DFT results

Pd2PBr (P-6m2) | LDA (remark: doubtful: it includes the strain energy of another functional's geometry) | formation energy from the elements 0.05 eV/atom
InS (R3m) | PET-OMAD-S+D3(BJ) (machine-learned potential) | formation energy from the elements -0.59 eV/atom; vs measured: InS (Pnnm): formation enthalpy = -33 kcal/mol (298 K)
trigonal Al₃Pt₂ (P3̄m1) | PBEsol | formation energy from the elements -1.00 eV/atom; vs measured: formation enthalpy = -475 kJ/mol (quoted from the de Boer and Pretorius compilations)
NaSbSe2 (R-3m) | SevenNet-0 (machine-learned potential) | formation energy from the elements -0.65 eV/atom
tetragonal OsFeSr₂O₆ (P4/mmm) | PBE | formation energy from the elements -1.88 eV/atom
trigonal Zn₂MgS₃ (P3m1) | PBE | formation energy from the elements -1.00 eV/atom
TaMoSe4 (P-6m2) | rev-vdW-DF2 | formation energy from the elements -0.73 eV/atom
tetragonal YPS₄ (I4̄) | LDA | formation energy from the elements -1.02 eV/atom
trigonal GeTaCSn (P3m1) | LDA | formation energy from the elements 0.38 eV/atom
trigonal Mg₃SiSe (P3m1) | MACE-MPA-0 (machine-learned potential) | formation energy from the elements -0.33 eV/atom
Fe2AsSb (Amm2) | revPBE (remark: doubtful: it includes the strain energy of another functional's geometry) | formation energy from the elements 0.16 eV/atom
hexagonal SnGe (P6₃mc) | PBEsol | formation energy from the elements 0.05 eV/atom
SnGe3S2Se2, sheet | PBEsol | formation energy from the elements -0.26 eV/atom
hexagonal PdNi₂ (P6̄m2) | SevenNet-l3i5 (machine-learned potential) | formation energy from the elements 0.07 eV/atom
tetragonal Ta₂ZrN₃ (I4/mmm) | r²SCAN+D3(BJ)+SOC (remark: doubtful: it includes the strain energy of another functional's geometry) | formation energy from the elements -1.34 eV/atom
hexagonal Ru₄SiGe (P6̄m2) | PW91 (remark: doubtful: it includes the strain energy of another functional's geometry) | formation energy from the elements 0.00 eV/atom
delta-WC | PET-MAD-S 1.6 (machine-learned potential) | formation energy from the elements -0.22 eV/atom; vs measured: formation enthalpy = -40.16 kJ/mol (powder, 298.15 K, combustion calorimetry)
AlCu (R-3m) | PBEsol (remark: doubtful: it includes the strain energy of another functional's geometry) | formation energy from the elements -0.11 eV/atom; vs measured: AlCu (C2/m): formation enthalpy = -9.8 kcal/mol (298 K)
MnFe2PtNi8 (Pmmm) | LDA | formation energy from the elements -0.06 eV/atom
CuAu-ordered Ga₂AsSb | LDA | formation energy from the elements -0.20 eV/atom
orthorhombic Cd₃Hg₃STe₅ (Pmmm) | PBE | formation energy from the elements -0.16 eV/atom
monoclinic Al₂LaRbAs₂ (Pm) | MS2 (remark: doubtful: it includes the strain energy of another functional's geometry) | formation energy from the elements -0.51 eV/atom
Hg4S3Se (Pm) | PBEsol | formation energy from the elements -0.22 eV/atom
AlNb₄C₃ MAX phase | PBE | formation energy from the elements -0.64 eV/atom